Cd4 Hg2 S1 Te5 [P3m1, #156] (biaxial ε<sub>∥</sub> = +2%, (0001) plane) was studied in r2SCAN meta-GGA, where its average volume per atom equals 34.4 A^3/atom. Be4 Cd1 Te5 [I-4m2, #119] was studied in DFT (PBEsol), where its min. optical phonon freq. at Γ (imag. as negative) equals 39.67 cm^-1, its mean high-frequency relative permittivity equals 7.881 and its direction-averaged n(0) equals 2.807. Cd3HgS2Se2 [R3m] (+3% biaxial strain in the (10-10) plane) was studied in r2SCAN meta-GGA, where its min. optical phonon freq. at Γ (imag. as negative) equals 23.15 cm^-1. K1 Lu1 Se2 [P-3m1, #164] (+2% equibiaxial strain in (10-10), other strain components zero) was studied in r2SCAN meta-GGA, where its static k value equals 12.1. α-Ti [P63/mmc] (+1.5% biaxial strain in the (10-10) plane) was studied in GFN1-xTB (tight binding), where its average volume per atom equals 18.6 A^3/atom. Experimentally, unstrained Ti (P63/mmc) has a volume of 17.64 Å³/atom (diffraction). H2 Na2 S1 Se1 [Pm, #6] was studied in DFT (PBEsol) (remark: without LO-TO splitting), where its highest-frequency Γ mode without LO–TO splitting equals 2500 cm^-1. Within HSE06 hybrid DFT, P2 Ru3 [P-3m1, #164] is found to have a min. optical phonon freq. at Γ (imag. as negative) of 166.2 cm^-1. As1 N2 Nb4 P1 [P-6m2, #187] was studied in TM, where its average volume per atom equals 13.6 A^3/atom.